How well do first-principles methods describe K2OsO2(OH)4 (I4/mmm)?

Volume: experiment: 11.30 Å³/atom (173 K, diffraction) | calculated: r2SCAN+rVV10 10.31 Å³/atom; r²SCAN 10.66 Å³/atom